Simulation summary

Pd2AuAgSn4 (space group P-3m1), +1% uniaxial strain along [0001] | HSE12 | DOS within ~0.2 eV of EF: 0.274 states/eV per atom | uniaxial tensile stress (negative in compression): 1.190 GPa
zinc niobium fluoride (ZnNbF₆) (space group #225), (001) biaxial strain, ε = -1% | PET-MAD-S 1.6 (machine-learned potential) | average volume per atom: 15.6 Å^3/atom
hexagonal zirconium(II) oxide (space group #189), (0001) biaxial strain, ε = +1% | PET-MAD-S 1.6 (machine-learned potential) | average volume per atom: 13.2 Å^3/atom; vs observed: unstrained ZrO (Fm-3m): volume 12.33 Å³/atom (diffraction)
zirconium silver germanide (ZrAgGe) (space group #139) | SCAN (remark: doubtful: it includes the strain energy of another functional's geometry) | ΔEf: -0.57 eV per atom
strontium magnesium zinc fluoride (SrMgZnF₆) (space group #149), (0001) biaxial strain, ε = -0.5% | HSE06 | computed energy gap: 7.76 eV
2H-niobium disulphide, uniaxially strained by +1% along [112̄0] | rev-vdW-DF2 | average volume per atom: 18.9 Å^3/atom
Hf₂CSe MAX phase, (0001) biaxial strain, ε = +0.8% | SCAN | average volume per atom: 15.7 Å^3/atom
Nb₂SC MAX phase | PET-OMat-S (machine-learned potential) | ΔEf: -0.82 eV per atom